[r2SCAN+rVV10] Ta2Se (P4/nmm): bulk modulus K = 87 GPa
[r2SCAN+rVV10] SiC3 (I-42d): bulk modulus K = 303 GPa
[r2SCAN] La4Ni3Ir (Pm, #6): bulk modulus K = 62 GPa
[r2SCAN] Zr10C5As6 (R-3m, #166): bulk modulus K = 160 GPa
[r2SCAN] calcium zirconate (R3c, #161): bulk modulus K = 156 GPa [measured: CaZrO3 (Pnma): bulk modulus 154 GPa (high-pressure diffraction)]
[r2SCAN+rVV10] AgSbS (Pnma): bulk modulus K = 50 GPa
[r2SCAN+rVV10] IrSiS (P2_1/c, #14): bulk modulus K = 175 GPa
[r2SCAN+rVV10] TaNbO5 (P-1, #2): bulk modulus K = 133 GPa
[r2SCAN] Li2SrGeS4 (I-42m, #121): bulk modulus K = 45 GPa
[r2SCAN] Ni5CuP4 (I-4m2): bulk modulus K = 155 GPa
[r2SCAN] Na2Ca4(O2)5 (P2_1/c, #14): bulk modulus K = 80 GPa
[r2SCAN+rVV10] AgAu2In3O6 (C2/m, #12): bulk modulus K = 140 GPa